Simulation summary

- ordered W0.5Mo0.5N [Pmm2], uniaxial [100] strain of -0.75%: SevenNet-0 (machine-learned potential) E(ε) − E(0) 0.564 meV/atom, σ_uniaxial (tensile > 0) -2.337 GPa
- rock salt rubidium fluoride [Fm-3m]: SCAN computed electronic band gap 6.34 eV; vs observed: band gap = 10.3 eV
- In2GaAlSb4 [P-4m2], +3% uniaxial strain along [001], other dimensions held: PBE+D3(BJ) E(ε) − E(0) 5.575 meV/atom, σ_uniaxial (tensile > 0) 1.861 GPa
- Sr6N2BiAs [Fm-3m]: PBEsol+D3(BJ) average volume per atom 25.7 Å³/atom
- GeSi4C5 [I-4]: DFT (PBEsol) single-crystal elastic constant C13 132.9 GPa, single-crystal elastic constant C33 377.7 GPa, single-crystal elastic constant C44 231.3 GPa, Poisson's ratio (Voigt–Reuss–Hill average) 0.173, empirical Vickers hardness estimate 27.03 GPa, polycrystalline longitudinal elastic wave velocity vl 10.88 km s⁻¹
- Pb6S5Se [C2/m], under an applied pressure of 2 GPa: DFT (PBE) computed lowest direct bandgap 0.291 eV
- Al2S2Te [I4_1md]: TPSS average volume per atom 25.9 Å³/atom
- MoHfC2 [P4/mmm], same cell size and shape as TaMoC2: DFT (PBEsol) (remark: without LO-TO splitting) maximum zone-center phonon frequency (no LO-TO splitting) 723 cm⁻¹